Li4Ta3NbO12 in R3 / r²SCAN / band gap at 300 K in r2SCAN 3.27 eV [expt.: LiNb0.25Ta0.75O3 (alloy, R3c): band gap 4.18 eV (diffuse reflectance)]
6H-zinc(II) sulfide in P63mc / r²SCAN / band gap at 300 K in r2SCAN 2.50 eV [expt.: band gap 3.84 eV (6H)]
monoclinic Cu2SiSe3 in Cc / r²SCAN / band gap at 300 K in r2SCAN 0.58 eV
tetragonal ordered Hf0.25Zr0.75O2 in I-42m / r²SCAN / band gap at 300 K in r2SCAN 4.07 eV